Formula & Space group & Method & Result & observed \\
\hline
Ag$_2$BiO$_3$ & Pnn2, orthorhombic & HSE06 & calculated minimum direct band gap 1.65 eV & optical gap = 1.25 eV (roughly, at an unstated temperature, by spectroscopic ellipsometry, on a polycrystal) \\
cubic SrTiO3 & Pm-3m & r2SCAN & weighted surface energy γ̄ (Wulff shape) 1.244 J/m²; fractional area of the dominant set of symmetry-equivalent faces on the Wulff polyhedron 45 %; equilibrium crystal shape (ECS) flatness 1; elongation of the equilibrium morphology 1; sphericity (Wulff construction) 0.98; E$_{form}$ (5 nm NP) -3.340 eV/atom & - \\